Calculated properties

r2SCAN+rVV10 run on Li2TiGeO5 (P4/nmm) finished: ΔE_f = -2.57 eV/atom
rVV10 run on ZnAs2 (P21/c) finished: ΔE_f = -0.12 eV/atom [experiment: formation enthalpy = -10 kcal/mol (298 K)]
HSE06, corrected for spin-orbit coupling run on full-Heusler MnNi₂Sn finished: ΔE_f = -0.33 eV/atom [experiment: formation enthalpy = -119 kJ/mol (give or take 0.03, by high-temperature direct reaction calorimetry)]
rVV10 run on Sc5Ga3 (P63/mcm) finished: ΔE_f = -0.48 eV/atom [experiment: formation enthalpy = -475.2 kJ/mol (powder, 298 K, direct synthesis calorimetry)]
PBE+D3 run on cubic Ba₄NaO₁₂Sb₃ (Im-3m, cubic) finished: ΔE_f = -2.22 eV/atom
r2SCANh run on orthorhombic yttrium monoaluminate (YAlO₃) (Pnma, orthorhombic) finished: ΔE_f = -3.67 eV/atom [experiment: formation enthalpy = -1813.4 kJ/mol (perovskite, 298 K)]
revPBE run on hexagonal Mn₃Sn (P6₃/mmc, hexagonal) finished: ΔE_f = 0.09 eV/atom
RPBE run on chalcopyrite MgSiP2 (I-42d) finished: ΔE_f = -0.43 eV/atom
optB88-vdW run on vysotskite (palladium monosulfide) (P4₂/m, tetragonal) finished: ΔE_f = -0.42 eV/atom [experiment: formation enthalpy = -75 kJ/mol]
r2SCAN+rVV10, corrected for spin-orbit coupling run on scheelite-type lead tungsten oxide finished: ΔE_f = -2.04 eV/atom [experiment: formation enthalpy = -1121 kJ/mol (298 K, Kubaschewski's thermochemical tables)]
r2SCAN+D4 run on marcasite-type iron diselenide finished: ΔE_f = -0.34 eV/atom [experiment: formation enthalpy = -108.7 kJ/mol (powder, 298.15 K, assessed thermochemical data)]
B3LYP run on cubic HoPt₂ (Fd-3m, cubic) finished: ΔE_f = -1.26 eV/atom
revPBE+D3 run on triclinic InP₂Se₆Tl (P-1, triclinic) (remark: D3 may have made this false) finished: ΔE_f = -0.28 eV/atom
DFT (PBEsol) run on AlI3 (P21/c) finished: ΔE_f = -0.60 eV/atom [experiment: formation enthalpy = -302.92 kJ/mol (polycrystal, 298.15 K)]
MACE-MPA-0 (a learned potential that was trained on PBE), at its own relaxed structure and not DFT's run on MnP-type palladium monogermanide (Pnma, orthorhombic) finished: ΔE_f = -0.46 eV/atom
r2SCAN meta-GGA run on BeBr2 (Ibam) finished: ΔE_f = -1.16 eV/atom [experiment: formation enthalpy = -356 kJ/mol (298 K)]
HSE06, corrected for spin-orbit coupling run on BiTeI (P3m1) finished: ΔE_f = -0.32 eV/atom [experiment: formation enthalpy = -82.58 kJ/mol (298 K, EMF data of Aliev and Babanly 2008)]
BLYP run on sigma-AlTa₂ finished: ΔE_f = -0.23 eV/atom [experiment: formation enthalpy = -34.2 kJ/mol (298 K, Knudsen effusion mass spectrometry)]
vdW-DF2 run on tetragonal Au₂Lu (I4/mmm, tetragonal) finished: ΔE_f = -0.89 eV/atom
r2SCAN-L run on orpiment (arsenious sulfide) (P2₁/c, monoclinic) finished: ΔE_f = -0.17 eV/atom [experiment: formation enthalpy = -85.8 kJ/mol (α, orpiment, 298.15 K)]
r2SCAN, corrected for spin-orbit coupling run on orthorhombic disilver tungstate (Ag₂WO₄) (Pnn2, orthorhombic) finished: ΔE_f = -1.40 eV/atom [experiment: Ag2WO4 (phase not stated): formation enthalpy = -221.2 kcal/mol (298 K)]
SCAN run on tetragonal CeRu₂Si₂ (I4/mmm, tetragonal) finished: ΔE_f = -0.96 eV/atom
revPBE run on tetragonal FeRh₂Sn (I4/mmm, tetragonal) finished: ΔE_f = -0.29 eV/atom
r2SCAN meta-GGA run on monoclinic AsCu₄KS₄ (P2₁, monoclinic) finished: ΔE_f = -0.47 eV/atom
r2SCAN+rVV10 run on monoclinic AuI₃Rb (C2/m, monoclinic) finished: ΔE_f = -0.75 eV/atom
HSE06 hybrid DFT run on orthorhombic lithium metagermanate (Li₂GeO₃) (Cmc2₁, orthorhombic) finished: ΔE_f = -2.04 eV/atom
HSE06 hybrid DFT run on double perovskite strontium yttrium tantalate finished: ΔE_f = -3.29 eV/atom
optB88-vdW run on K2Hg3Sn2S8 (Aea2) finished: ΔE_f = -0.58 eV/atom
r2SCAN meta-GGA run on TaCl4 (C2/m) finished: ΔE_f = -1.56 eV/atom [experiment: formation enthalpy = -705 kJ/mol (monoclinic, 298 K)]
vdW-DF3-opt2 run on hexagonal yttrium disilicide (YSi₂) (P6/mmm, hexagonal) finished: ΔE_f = -0.55 eV/atom
rVV10 run on monoclinic lanthanum dititanate (La₂Ti₂O₇) (P2₁, monoclinic) finished: ΔE_f = -3.56 eV/atom
AM05 run on β-gallium sesquiselenide finished: ΔE_f = -0.57 eV/atom [experiment: Ga2Se3 (phase not stated): formation enthalpy = -406 kJ/mol]